compound, space group, case, functional, remark, result, lab value
CrK₃O₈, #121, -, WC, -, maximum spin magnetic moment on a single atom 0.938 Bohr magnetons, -
VNbO4, Cmm2, "(100) surface, 9.9 Å film", PBEsol, doubtful, maximum spin magnetic moment on a single atom 1.573 Bohr magnetons, -
KCrS2, P-3m1, -, HSE12, -, maximum spin magnetic moment on a single atom 3.109 Bohr magnetons, "KCrS2 (R-3m): ordered moment = 3.04 μB (powder, for Cr, neutron diffraction)"
Cs₂F₄V(100) surface, #139, t_film = 10.6 Å, HSE06, not the ground state, maximum spin magnetic moment on a single atom 2.452 Bohr magnetons, -
Ni4ZnO5, -, "(001) film, about 7 Å thick ({110} on the underlying cubic axes), with Co for the outermost Ni", HSE06, -, maximum spin magnetic moment on a single atom 2.595 Bohr magnetons, -
BrHIY, -, "neutral bromine vacancy (VBr) in a sheet, 36-atom supercell", LDA, "doubtful: differences from other cells or methods may come from unequal k-meshes, smearings or other settings", maximum spin magnetic moment on a single atom 0.085 Bohr magnetons, -
PbRb₂S₄Th, #10, "neutral lead on the thorium site (PbTh), 32-atom supercell", HSE06, -, maximum spin magnetic moment on a single atom 0.262 Bohr magnetons, -
rhombohedral BiFeO₃, #161, -, vdW-DF-cx, -, maximum spin magnetic moment on a single atom 3.615 Bohr magnetons, "ordered moment = 3.75 μB (R3c, for Fe)"
CrI₆LiRb₂, -, "(10-10) film, film thickness ~14 Å, plane indexed on the ordered lattice", HSE06, -, maximum spin magnetic moment on a single atom 3.228 Bohr magnetons, -
Ca₂MnN₄W, #31, -, EV93, -, maximum spin magnetic moment on a single atom 4.200 Bohr magnetons, -
alpha-quartz O₂Si, -, "niobium incorporated on the silicon sublattice (NbSi), on 1 of 9 sublattice sites", HSE06, "doubtful: differences from other cells or methods may come from unequal k-meshes, smearings or other settings", maximum spin magnetic moment on a single atom 0.473 Bohr magnetons, -
F₆InMnV(11-20) surface, #149, t_film = 11.0 Å, r2SCAN+rVV10, -, maximum spin magnetic moment on a single atom 4.409 Bohr magnetons, -
FeLaSi₂, #11, "neutral iron on the silicon site (FeSi) (3-fold site), 32-atom supercell", r2SCAN, doubtful, maximum spin magnetic moment on a single atom 2.763 Bohr magnetons, -
OSU(100) surface, #129, t_film = 7.5 Å, PBEsol, -, maximum spin magnetic moment on a single atom 1.725 Bohr magnetons, -
M-type GdTaO4, C2/c, -, BEEF-vdW, -, maximum spin magnetic moment on a single atom 6.760 Bohr magnetons, -
F₆KOs(11-20) surface, #148, t_film = 3.8 Å, HSE06, -, maximum spin magnetic moment on a single atom 1.507 Bohr magnetons, -
Co₂CsSe₂, #139, -, PBEsol+SOC, doubtful: the result may owe much to the strain of another method's geometry, maximum spin magnetic moment on a single atom 1.831 Bohr magnetons; magnitude of the largest atomic orbital magnetic moment 0.088 Bohr magnetons, "ordered moment = 0.772 μB (single crystal, for Co, 10 K, single-crystal neutron diffraction)"
CaCl₆RbV, #149, -, r2SCAN, -, maximum spin magnetic moment on a single atom 1.914 Bohr magnetons, -
BeCrLa₃S₇, #173, -, PBEsol, not the ground state, maximum spin magnetic moment on a single atom 2.689 Bohr magnetons, -
Ta2MoCrN4, P-6m2, "(11-20) surface, 5.7 Å film", r2SCAN, doubtful: the result may have an error that comes from the set-up or the analysis, maximum spin magnetic moment on a single atom 2.459 Bohr magnetons, -
CoF₆Pt, #148, -, r2SCAN+rVV10, -, maximum spin magnetic moment on a single atom 2.686 Bohr magnetons, -
C₂₄Mg₁₅Na, #8, -, r2SCANh, "doubtful: the k-mesh, or the interpolation on it, may be too coarse", maximum spin magnetic moment on a single atom 0.028 Bohr magnetons, -
CrZn₄, -, "(110) film, approximately 13 Å thick, {210} in cubic notation", PBEsol, doubtful: the result may have an error that comes from the set-up or the analysis, maximum spin magnetic moment on a single atom 3.229 Bohr magnetons, -
O₃TiY, #161, -, HSE06, -, maximum spin magnetic moment on a single atom 0.736 Bohr magnetons; formation energy referenced to the R-3c phases of Ti₂O₃ and Y₂O₃ -30.73 meV/atom, "O3TiY (Pnma): ordered moment = 0.77 μB (powder, for Ti, low temperature, neutron diffraction)"